DFT results

RuCo₃GeSi₃ (space group R3, no. 146) | DFT-PBE | magnetization M: 0.12 μB/atom
Sn₂CuAu (space group Pmma, no. 51), under uniaxial strain of -3% in the [010] direction | DFT-PBE | atomic volume: 21.5 Å³/atom
TaLi₇O₆ (space group R3, no. 146) | HSE06@PBE | computed smallest direct gap: 6.651 eV
InLa₃ (space group P6₃/mmc, no. 194) | DFT-PBEsol | computed band-gap energy: 0.00 eV [measured: InLa3 (Pm-3m): band gap 0 eV (a metal, no gap)]
Co₃Pt₃Fe₂ (space group P4mm, no. 99), (001) plane strained biaxially by +2.4%, remaining dimensions unchanged | DFT-PBEsol | magnetization M: 1.49 μB/atom
Gd₃LaS₆ (space group P3m1, no. 156) | RPBE+U | conduction-band effective mass: 0.57 m_e
Pd₂Pt₂Ru₃Mn (space group Pmmm, no. 47) | LAK (remark: not the ground state; doubtful: it includes the strain energy of another functional's geometry) | E_form: 0.04 eV per atom
GaInPAs (space group Pmm2, no. 25), under uniaxial strain of -1.2% in the [010] direction | DFT-PBE (remark: doubtful: the gap is so narrow that the bands may be crossed or inverted) | computed band-gap energy: 0.14 eV
Mo₂W₂S₇Se (space group Pm, no. 6), -3% strain along [010], no Poisson relaxation | HSE06@PBE | computed band-gap energy: 1.28 eV
BiSb₃Te₆ (space group R3m, no. 160), (0001)-plane biaxial strain: +1.5% | DFT-r2SCAN (remark: doubtful: so small a gap may close between the k-points) | computed band-gap energy: 0.08 eV [measured: unstrained BiSb3Te6 (alloy, R-3m): band gap 0.17 eV (FTIR absorption edge)]
ordered Ga₀.₇₅Al₀.₂₅N (space group P4̄3m, no. 215), (001)-plane biaxial strain: +1% | r²SCAN+D3(BJ) | atomic volume: 11.4 Å³/atom
ZrNbO₄ (space group P4/mmm, no. 123), under uniaxial strain of +1.2% in the [110] direction | DFT-PBE | atomic volume: 10.9 Å³/atom
Sn₃Ag₁₁NiSb (space group Pm, no. 6), (100)-plane biaxial strain: -1% | MACE-MPA-0 (machine-learned potential) | atomic volume: 18.9 Å³/atom
ScSi₂TaO₈ (space group I4̄m2, no. 119), under uniaxial strain of -2% in the [001] direction | optB86b-vdW | directionally averaged hole effective mass (harmonic mean): 2.259 m_e
ZrSSe (space group P3m1, no. 156) | optB86b-vdW | E_form: -1.54 eV per atom
Ti₂PbSrO₆ (space group Fm3̄m, no. 225) | PW91 | atomic volume: 12.3 Å³/atom